Computed values

- Co2FeSi (space group Fm-3m), -3.6% uniaxial strain along [001], other dimensions held: MACE-MPA-0 (machine-learned potential) lowest optical phonon at the zone centre (negative if imaginary) 218.1 cm⁻¹
- GaSeF (space group R3m), at 6 GPa: r2SCAN+D3(BJ) volume 19 Å³ per atom
- post-perovskite MgGeO3 (space group Cmcm), +1% biaxial strain in the (100) plane: HSE06 calculated smallest direct gap 4.609 eV [lab value: unstrained MgGeO3 (Pbca): optical gap 5.68 eV (polycrystal, 295 K, diffuse reflectance)]
- silicon(IV) bromide (space group I-43m, No. 217): HSE06+D3 calculated band gap 5.6 eV